Computed values

HgZnS2 in R3m, +3% biaxial strain in the (0001) plane, other dimensions held by DFT (LDA) -> softest optical mode frequency at q = 0 (negative if unstable) 41.99 cm-1
rock-salt TiN in Fm-3m, +1.5% biaxial strain in the (001) plane, other dimensions held by PBE+D3(BJ)-ATM -> softest optical mode frequency at q = 0 (negative if unstable) 483.4 cm-1
TiTaNb2N4 in P3m1 by DFT (r2SCAN) -> volume per atom 10.4 Å³ per atom
Pb2CGe in P-4m2 by DFT (LDA) -> formation energy from the elements 1.06 eV atom⁻¹
Nd2ZnTiO6 in P4/mmm, at 10 GPa by DFT-PBEsol -> magnetic moment per atom 0.63 μB/atom
In2AlSb2As in P3m1, +1.2% biaxial strain in the (0001) plane by DFT-PBEsol -> softest optical mode frequency at q = 0 (negative if unstable) 32.24 cm-1
YInGa2Al2N6 in Cm by DFT-PBEsol -> a-axis length 12.24 Å, lattice parameter b 3.305 Å, cell parameter along the c axis 7.832 Å, ρ_calc 5.235 g/cm³, average distance from each atom to its closest neighbor 1.946 Å, β angle of the conventional unit cell 105.6 °
HfTi3O8 in Cm, -1.5% biaxial strain in the (100) plane by GFN1-xTB (tight binding) (remark: doubtful) -> directionally averaged hole effective mass (harmonic mean) 3.626 m_e
MoVS3Se in P3m1, -2.4% biaxial strain in the (0001) plane by PBE+D3(BJ) -> a-axis length 3.103 Å, cell parameter along the c axis 12.04 Å, ρ_calc 5.326 g/cm³, average distance from each atom to its closest neighbor 2.375 Å, shortest bond length from Mo to its first coordination sphere 2.377 Å, longest Mo bond length in the first coordination shell 2.509 Å
marcasite FeS2 in Pnnm, +2% biaxial strain in the (001) plane, other dimensions held by DFT-PBE (remark: without LO-TO splitting) -> highest-frequency Γ mode without LO–TO splitting 425 cm-1 [measured: unstrained FeS2 (Pnnm): highest zone-centre phonon = 455 cm⁻¹ (Raman scattering)]
SnGe2Si3N8 in Pm, +1.2% biaxial strain in the (010) plane by DFT (r2SCAN) (remark: without LO-TO splitting) -> highest-frequency Γ mode without LO–TO splitting 1035 cm-1
SrCaH4 in Pmn2_1, on the lattice of BaCaH4 by HSE06@PBE -> theoretical bandgap 4.07 eV
SnGe3Te4 in C2/m, +0.8% uniaxial strain along [001] by DFT-PBEsol -> strain energy 0.374 meV per atom, longitudinal stress in uniaxial tension (+) or compression (−) 0.583 GPa
AlVO2Se2 in P-6m2 by PBE+D3(BJ) -> a-axis length 2.768 Å, cell parameter along the c axis 13.18 Å, ρ_calc 5.088 g/cm³, average distance from each atom to its closest neighbor 2.364 Å, shortest bond length from Al to its first coordination sphere 2.768 Å, longest Al bond length in the first coordination shell 3.056 Å
MgPbHfTiO6 in Amm2, at 6 GPa by optB88-vdW -> theoretical minimum direct band gap 2.978 eV
Li2ClBr in P3m1, +2% biaxial strain in the (0001) plane, other dimensions held by DFT-PBEsol -> average distance from each atom to its closest neighbor 2.419 Å, shortest bond length from Cl to its first coordination sphere 2.363 Å, longest Cl bond length in the first coordination shell 2.440 Å
HfPdSi in Pnma, at 10 GPa by CHGNet 0.3.0 (machine-learned potential) -> volume per atom 15.4 Å³ per atom [measured: HfPdSi (Pnma) at ambient pressure: volume = 16.05 Å³/atom (diffraction)]
PtNi3Si4 in Pmc21 by SevenNet-l3i5 (machine-learned potential) -> formation energy from the elements -0.56 eV atom⁻¹
α-PbO2-type SnO2 in Pbcn, -1.5% uniaxial strain along [100] by DFT (r2SCAN) -> longest Sn bond length in the first coordination shell 2.103 Å, avg. transverse strain ε_T 0.579 %
tetragonal PbTiO3, +2.4% biaxial strain in the (100) plane by DFT-PBEsol -> softest optical mode frequency at q = 0 (negative if unstable) 83.20 cm-1, mean electronic dielectric constant ε_∞ 6.917, long-wavelength refractive index n_∞ averaged over polarisation directions 2.630 [measured: unstrained PbTiO3 (P4mm): electronic permittivity = 7 (300 K); unstrained PbTiO3 (tetragonal, P4mm): refractive index = 2.75 (at 589 nm)]
hcp Ru in P63/mmc, +1.5% biaxial strain in the (10-10) plane by GFN1-xTB (tight binding) -> volume per atom 14.4 Å³ per atom [measured: unstrained Ru (P63/mmc): volume = 13.55 Å³/atom (diffraction)]
BaCaHf2O6 in P4/mmm, on the lattice of BaSrHf2O6 by DFT (r2SCAN) -> theoretical minimum direct band gap 4.526 eV
HfOS in P2_13 by MACE-MPA-0 (machine-learned potential) -> longitudinal sound velocity v_l (polycrystalline) 5.131 km/s, S-wave velocity of the polycrystalline material 2.708 km/s, θ_D from elastic constants 363.1 K
SnSi3C4 in P-43m, -1.6% uniaxial strain along [111] by DFT (LDA) -> CBM effective mass 0.58 m_e